First-principles data

Task: estimate the SCAN result for Ca3La3Sn2 [Pmmm] (-3% biaxial strain in the (001) plane).
Answer: density of states within about 0.2 eV of the Fermi level 0.893 states/eV per atom

Q: What does PBEsol give for Fe2N (diiron nitride) [P-31m, #162]?
A: The density of states within about 0.2 eV of the Fermi level is 1.029 states/eV per atom, the spin polarisation near the Fermi level is -52.20 % and the largest spin moment on one atom is 1.422 μB.
Experimentally, Fe2N (Pbcn) has an ordered moment of 0.06 μB (for Fe, average moment per Fe).

Q: What does PBEsol give for SnHf2Se6 [Immm, #71]?
A: The density of states within about 0.2 eV of the Fermi level is 0.426 states/eV per atom.

Task: estimate the r2SCAN+rVV10 result for RuNi [Pm-3m, #221].
Answer: density of states within about 0.2 eV of the Fermi level 1.027 states/eV per atom, mean Fermi velocity 4.792 10⁵ m/s, Drude plasma energy (mean over directions) 7.904 eV and resistivity times mean free path, ρλ (mean over directions) 4.545 10⁻¹⁶ Ω m²

Q: What does SCAN give for PtPdSi2 [Pmc21, #26] (using the PdNiSi2 cell parameters)?
A: The density of states within about 0.2 eV of the Fermi level is 0.218 states/eV per atom.

Q: What does PBEsol give for AlPt2Cu [P3m1, #156] (pressurized to 10 GPa)?
A: The density of states within about 0.2 eV of the Fermi level is 0.454 states/eV per atom and the mean Fermi velocity is 5.731 10⁵ m/s.

Q: What does PBE give for CoRu2Mo [P4/mmm, #123]?
A: The density of states within about 0.2 eV of the Fermi level is 0.888 states/eV per atom, the mean Fermi velocity is 3.920 10⁵ m/s, the shear modulus (Hill average) is 156.5 GPa, the Young's modulus (Hill average) is 396.8 GPa, the elastic constant C11 is 433.6 GPa and the elastic constant C12 is 192.9 GPa.

Task: estimate the PBE result for Fe3NiAs4 [Pm] (on the lattice of Fe3NiP4).
Answer: density of states within about 0.2 eV of the Fermi level 0.376 states/eV per atom